When CO2 in #20 is calculated with HSE06+BSE, the exciton binding energy (lowest direct state) is 1.381 eV, the energy of the lowest optically active exciton is 7.878 eV and the n(589 nm) with excitonic effects is 1.819. In experiments on CO2 (solid, Pa-3), the refractive index is 1.41 (at 589 nm).
We ran DFT (r2SCAN) on Bi2Sr4S in #139 and found that its bulk elastic modulus is 34 GPa.
We ran PET-MAD-S 1.6 (machine-learned potential) on BaSrGe2Se4 in P2/m (on the lattice of BaSrSn2Se4) and found that its G_H is 24.74 GPa, its modulus of elasticity (Hill average) is 60.31 GPa, its Poisson's ratio ν_H in the Hill approximation is 0.218, its longitudinal acoustic velocity (polycrystalline average) is 3.855 km s⁻¹, its transverse wave speed c_T in a polycrystalline solid is 2.313 km s⁻¹ and its θ_D from the mean sound velocity is 243.1 K.
When Bi2SnIn9 in #123 is calculated with DFT (PBEsol), the formation energy per atom is 0.01 eV per atom.
We ran CHGNet 0.3.0 (machine-learned potential) on AlW6Nb in #123 (under biaxial strain of +1.6% in the (001) plane) and found that its atomic volume is 16.3 Å^3/atom.
When LiK2Sb in #63 is calculated with optPBE-vdW, the effective mass of electrons is 0.16 m0.
When CuMnSc2Si4 in #38 is calculated with DFT (PBEsol), the calculated density is 4.429 g cm⁻³, the ⟨d_NN⟩ is 2.408 Å, the a-axis lattice constant is 3.743 Å, the lattice constant b is 3.679 Å, the lattice parameter c is 17.46 Å and the avg. 1NN shell distance (Sc site) is 3.013 Å.
We ran rev-vdW-DF2 on SnZnS2 in P3m1 and found that its calculated density is 4.343 g cm⁻³, its ⟨d_NN⟩ is 2.461 Å, its a-axis lattice constant is 3.823 Å, its lattice parameter c is 15.00 Å and its avg. NN distance at the S site (3 neighbors) is 2.461 Å.
We ran DFT (PBEsol) on Cs4Ag2PAs in Amm2 (+1.6% biaxial strain in the (100) plane, other dimensions held) (remark: doubtful) and found that its effective mass of electrons is 0.54 m0.
We ran PET-OMat-S (machine-learned potential) on MnNiBa6 in #163 (remark: not the ground state) and found that its G_H is 8.62 GPa, its modulus of elasticity (Hill average) is 20.64 GPa, its C11 is 23.77 GPa, its C12 is 4.79 GPa, its C13 is 5.73 GPa and its C33 is 22.06 GPa.
When Zn2MgTe3 in #8 is calculated with hybrid DFT (HSE06), the atomic volume is 30.5 Å^3/atom.
When Mn4HgO5 in I4/m (spins alternating (001) planes) is calculated with PBEsol+SOC (remark: doubtful: it includes the strain energy of another functional's geometry), the energy referenced to the solution from a ferromagnetic initial guess is -79.71 meV per Mn atom.
When SnPu in #225 is calculated with DFT (LDA) (remark: not the ground state), the formation energy per atom is 0.06 eV per atom.
When NbCsCl3 in #194 is calculated with rSCAN (remark: doubtful: the k-mesh, or the interpolation on it, may be too coarse), the DOS near E_F (about ±0.2 eV) is 0.078 states/eV per atom.
We ran OFR2 on In2AuNi2Cu in #65 (remark: doubtful: it includes the strain energy of another functional's geometry) and found that its formation energy per atom is -0.04 eV per atom.
When CdSn2PbTe4 in #25 is calculated with DFT (r2SCAN), the formation energy per atom is -0.35 eV per atom.
We ran mBJ on Al2PAs in Pmn21 (+1.2% uniaxial strain along [010]) and found that its effective mass of electrons is 0.35 m0.
When Al6CoFeMn4 in #38 is calculated with DFT (PBEsol), the magnetization M is 0.65 μB/atom.
When PbN3I in P21/m is calculated with DFT (PBEsol), the calculated bandgap energy is 2.12 eV.
We ran MACE-MPA-0+D3(BJ) (machine-learned potential) on VNa3Te4 in #160 (at a pressure of 4.5 GPa) and found that its atomic volume is 24.7 Å^3/atom.
When W2N3Cl3 in #6 is calculated with hybrid DFT (HSE06) (remark: doubtful), the effective mass of electrons is 1.31 m0.
When HfSeI2 in R3m is calculated with DFT (PBEsol) (remark: doubtful: it relaxed to a cell whose proportions differ from the given one's by over 8%), the ε_s is 13.6.
When HfBi2BaO6 in #146 is calculated with DFT (r2SCAN), the median energy of optical transitions is 6.560 eV.
We ran PBEsol+SOC on Co3Nb in #139 (at a pressure of 6 GPa) and found that its magnetization M is 0.43 μB/atom. When Co3Nb (C15, Fd-3m) at ambient pressure is measured, the saturation moment per atom is 0.128 μB.
We ran DFT (PBEsol) on CdZnTe2 in Pna21 and found that its effective mass of electrons is 0.07 m0.
We ran DFT (PBEsol) on Pt3Fe in #63 (remark: not the ground state) and found that its magnetization M is 0.00 μB/atom. As measured, Pt3Fe (disordered, Fm-3m) has a saturation moment per atom of 1 μB (disordered by plastic deformation, 24.9 at.% Fe).
When orthorhombic ZrCaO3 (-1.6% axial strain in the [010] direction) is calculated with hybrid DFT (HSE06), the calculated minimum direct energy gap is 5.551 eV and the median energy of optical transitions is 10.04 eV.
When Cu3Cr2Ge in #194 is calculated with PBEsol+DMFT (remark: not the ground state), the calculated bandgap energy is 0.00 eV.
When MnTl2SiTe4 in #121 is calculated with hybrid DFT (HSE06), the θ_D from the mean sound velocity is 133.7 K.
When PbSnO3 in Fd-3m is calculated with hybrid DFT (HSE06), the calculated bandgap energy is 0.00 eV. As measured, PbSnO3 (Fd-3m) has a band gap of 2.8 eV (powder, UV-vis diffuse reflectance).
We ran DFT (PBEsol) on Ag4PbBi in F-43m and found that its atomic volume is 20.9 Å^3/atom.
When Ag3W5 in #12 is calculated with EAM (force field), the lowest optical phonon frequency at Γ (imaginary shown as negative) is 91.02 cm-1.